- electron-induced dipolar dissociation of gaseous SiHCl3 into Cl⁻ and SiHCl2⁺: PBE0-D3(BJ)//ωB97X-D3(BJ) (remark: not checked against measurements) reaction threshold energy from thermochemistry at 0 K 8.99 eV
- near-interface V_O in a HfO2/SiO2/Si(110) heterostructure, 1.6 Å into the amorphous SiO2 from interface 2, the first interface of SiO2 with HfO2, at a site bonded to 2 Si, Fermi level at the VBM of Si, against O2 molecules: DFT-HSE06 (remark: one site in one model; not checked against measurements) ΔE_f, charge state 0 4.85 eV
- gas-phase reaction Hf(NiPr2)4 → Hf(NiPr2)3 + NiPr2: ωB97M(2)//PBE0-D3(BJ) (remark: not checked against measurements; the functionals disagree widely) ΔH_diss(298 K) of the bond 370.1 kJ mol⁻¹
- Al2Zr3 (P4_2/mnm, #136): optB88-vdW//rev-vdW-DF2 ΔH_f -0.40 eV per atom [measured: formation enthalpy -245 kJ/mol (tetragonal Al2Zr3 type (tP20), 298 K, solution calorimetry in liquid Al)]
- CH3CH(CH3)NCCHNC(CH3)CH3* on Co/Si-terminated CoSi(100): RPBE//rev-vdW-DF2 (remark: the same calculation in rev-vdW-DF2 missed its lab check on binding energies) harmonic free energy of adsorption at 10 Pa and 200 °C 0.55 eV, harmonic free energy of adsorption at 10 Pa and 300 °C 0.91 eV, harmonic free energy of adsorption at 10 Pa and 400 °C 1.26 eV
- the L12 Al3Sc(111) / 4 atomic planes of hcp Ti(0001) / L12 Al3Sc(111) junction, listed from the bottom up, matched at 1:4:1 surface cells, strained by up to 1%, close-packed rows parallel, the two leads aligned: DFT-r2SCAN (remark: this method missed its lab check; an idealized interface) W_ad of the Ti/upper Al3Sc interface 3.34 J m-2
- Si (Fd-3m) with Ge on 0.463% of the Si sites (2.3×10²⁰ cm⁻³), periodic array of neutral dopants, at the undoped r2SCAN lattice, no spin-orbit coupling: TASK on r2SCAN geometries (remark: the same calculation in HSE06 missed its lab check; the relaxation didn't fully converge) calculated bandgap shift upon doping, measured between the host-like band edges -0.001 eV
- Hf atom adsorbed on Hf–Si-terminated C49-HfSi2(001), ideal, unreconstructed surface: r2SCAN + transition-state theory with r2SCAN vibrations (remark: this method missed its lab check on pure metals' adatoms; its lowest form is Hf on Si's site plus Si adatom; a lower path may exist; uses lower magnetic states in which it wasn't relaxed; this ideal face wouldn't be stable in equilibrium) log10 D of the defect itself, not weighted by its concentration, in cm²/s at 300 °C along [100] -13.6, log10(δD_s / cm³ s⁻¹) at 100 °C along [100], stoichiometric crystal -55.7, log10(δD_s / cm³ s⁻¹) at 300 °C along [100], stoichiometric crystal -39.5, log10(δD_s / cm³ s⁻¹) at 400 °C along [100], stoichiometric crystal -35.0
- bare non-crystalline InGaZnO4, Cl atom (bonded to Si, and to Zn of the surface) of intact adsorbed Si2Cl6, coverage 0.86 × 10¹⁴ cm⁻²: HSE06 ΔSCF on r2SCAN+rVV10 geometries (remark: not checked against measurements; one small patch, and a learned potential made the glass; at best metastable, as a reacted form is lower) Cl 2p3/2 core-level shift with respect to Si-bound Cl in gaseous Si2Cl6 -0.56 eV
- bare C54 TiSi2(001) surface, reaction MoCl5 → MoCl5* (between the inhibitors) at a full inhibitor layer of butylphosphonic acid (bound by BuPO3H2 → PC4H10O3* + H*; 3.8 per nm²), cell footprint 1.57 nm², gas pressure set to 10 Pa: transition-state theory on rev-vdW-DF2//r2SCAN+rVV10 (remark: not checked against measurements; each molecule is taken to wait as the bound ion; from a constrained structure, not a true saddle; the adsorbed precursor is ionized, so this holds only at about one per cell; the product can fall back, so it assumes a further step that takes 1 s; the slab has a lower form; the top may be a constrained point on the way into the layer; with estimated vibrations) log10 of the net rate per site in s⁻¹ at 250 °C, ignoring competing reactions -5.6, log10 of the net rate per site in s⁻¹ at 400 °C, ignoring competing reactions -6.3, log10 of the net rate per site in s⁻¹ at 550 °C, ignoring competing reactions -8.0
- amorphous indium zinc oxide with an atomic In:Zn ratio of 1:1, O atom (bonded to 3 In and 1 Zn; 3.70 Å from the defect) at interstitial H (charge +1; as a hydroxyl; nearest metals In at 2.6 Å, In at 2.6 Å, In at 2.7 Å, In at 2.8 Å and In at 2.8 Å): DFT-r2SCAN (remark: not checked against measurements; a learned potential made the glass; includes a lasting rearrangement of the glass; without the cell's charged background, about 0.2 eV higher per unit of positive charge; with the core hole its sign may differ) initial-state chemical shift of the O 1s binding energy from its mean in the defect-free film 0.54 eV, initial-state O 1s core-level binding energy shift relative to the same atom in the defect-free structure 0.22 eV
- Ge-Ge bond-breaking attack of HF2⁻(aq) on the Ge(GeH3)2F-GeH3 cluster model of germanium, with 3 extra explicit water molecules and 1 M etchant, via an associative route: LC-ωPBE-D3(BJ)/SMD//B3LYP-D4 (remark: this method missed its lab check; ωB97M-V's barriers for Ge and SiGe are far above those from measured etch rates) Δ‡G at 25 °C (greatest increase from the reactants or any preceding local minimum) 145.9 kJ mol⁻¹, log10 of the per-bond transition state theory rate in s⁻¹ at 25 °C in 1 M etchant -12.8
- dissociative ionization of gaseous IrOF2 into IrOF + F⁺ + 2 e⁻ by electron impact: ωB97M-V//ωB97X-D3(BJ) (remark: not checked against measurements; unsure, as CCSD(T) disagrees) reaction threshold energy from thermochemistry at 0 K 20.70 eV
- Co substitution for Ni at the (110) TB in MnP-type NiSi, 1 solute atom per 0.68 nm²: DFT-r2SCAN (remark: not checked against measurements; the fracture surfaces are metastable) Rice-Wang embrittlement energy per solute atom, signed negative for embrittlers and positive for cohesion enhancers, solute not redistributed after cleavage 0.48 eV, solute-induced change in work of separation, without solute migration to a more stable surface site 0.11 J m-2, surface segregation energy from a substitutional site in bulk NiSi, solute left at its as-cleaved site (negative if bound) 0.47 eV
- gaseous ZnCl2(NMe3): PBE0-D3(BJ) dipole moment μ 6.36 D, energy of the highest-lying occupied molecular orbital -8.01 eV, calculated H-L gap 7.32 eV, zero-point vibrational energy (ZPVE) 330.0 kJ mol⁻¹, S°(298 K) 427 J/(mol K), harmonic ν̃ of the most intense IR band 3026 cm^-1
- polar orthorhombic hafnium oxide (Pca2_1, #29), V_{O}-V_{O} associate, charge +1, spin 1/2, on the O site with 3 Hf at a mean 2.10 Å and the O site with 4 Hf at a mean 2.18 Å, about C1 symmetry, nucleus: Hf with 5 O at 2.03 to 2.22 Å, 3.85 Å from the atom with the most spin: PBEsol on HSE06 geometries (remark: the electron may be partly the host's own) ∫(ρ↑ − ρ↓) dV over the atom's Voronoi cell 0.160 electrons